First-principles data

Q: What does GFN1-xTB (tight binding) give for BP (P6_3/mmc, No. 194) (+0.5% uniaxial deformation along [1-100])?
A: The volume per atom is 15.8 Å³ per atom.
In experiments on unstrained BP (F-43m), the volume is 11.68 Å³/atom (diffraction).

Q: What does LAK give for AlN?
A: The volume per atom is 10.5 Å³ per atom.
Measurements on it find a volume of 10.43 Å³/atom (diffraction).

Q: What does MACE-MPA-0 (machine-learned potential) give for Cr5Ta5N12 (P321, No. 150)?
A: The volume per atom is 10.1 Å³ per atom.

Q: What does GGA-PBEsol give for CuLiRbBr4 (I-4m2, No. 119)?
A: The volume per atom is 34.1 Å³ per atom.

Task: estimate the MACE-MPA-0+D3(BJ) (machine-learned potential) result for Hf3TiO8 (C222) (+1% biaxial strain in the (001) plane).
Answer: volume per atom 13.5 Å³ per atom

Q: What does GGA-PBEsol give for LiCs2AsI6 (P4/mmm, No. 123) (biaxial ε_∥ = +2%, (001) plane)?
A: The volume per atom is 39.9 Å³ per atom.

Q: What does SevenNet-l3i5 (machine-learned potential) give for Sc4O4TeSe (Cmmm, No. 65)?
A: The volume per atom is 16.2 Å³ per atom.

Task: estimate the MACE-MPA-0 (machine-learned potential) result for HfW3Si5 (Cm, No. 8).
Answer: volume per atom 14.8 Å³ per atom

Q: What does GFN1-xTB (tight binding) give for spinel LiTi2O4 (Fd-3m) (+1.5% biaxial strain in the (001) plane)?
A: The volume per atom is 8.1 Å³ per atom.
As measured, unstrained LiTi2O4 (Fd-3m) has a volume of 10.55 Å³/atom (diffraction).

Q: What does PBE+D3 give for simple cubic Si?
A: The volume per atom is 15.9 Å³ per atom.
As measured, Si (Fd-3m) has a volume of 20.02 Å³/atom (298 K, diffraction).

Q: What does r²SCAN give for Sn2CaSrO6 (Fm-3m, No. 225)?
A: The volume per atom is 13.2 Å³ per atom.

Q: What does PET-MAD-S 1.6 (machine-learned potential) give for PtWS2Te2 (Cm, No. 8)?
A: The volume per atom is 23.2 Å³ per atom.

Q: What does PBE+D3(BJ) give for HfSSe (P3m1, No. 156)?
A: The volume per atom is 22.9 Å³ per atom.

Q: What does MEAM (force field) give for L1₁-ordered CuPt (biaxial ε_∥ = +0.5%, (0001) plane)?
A: The volume per atom is 13.9 Å³ per atom.

Q: What does GGA-PBE give for Pd3ZrSi2Ge2 (Pm, No. 6)?
A: The volume per atom is 16.7 Å³ per atom.

Q: What does MACE-MPA-0 (machine-learned potential) give for cristobalite-type BPO4 (I-4, No. 82)?
A: The volume per atom is 11.1 Å³ per atom.
In experiments on BPO4 (I-4), the volume is 10.38 Å³/atom (diffraction).